formula, space group, theory, compression modulus [GPa], observed
AlF3, Fd-3m, r²SCAN, 83, "AlF3 (R-3c): bulk modulus = 53.06 GPa (powder, 295 K, diamond-anvil X-ray diffraction)"
orthorhombic Nd2CuGa3, No. 44, GGA-PBEsol, 81, -
tetragonal CuCd2AlTe4, No. 82, r2SCAN+rVV10, 50, -
monoclinic Ti8Mo3N12, No. 12, r²SCAN, 276, -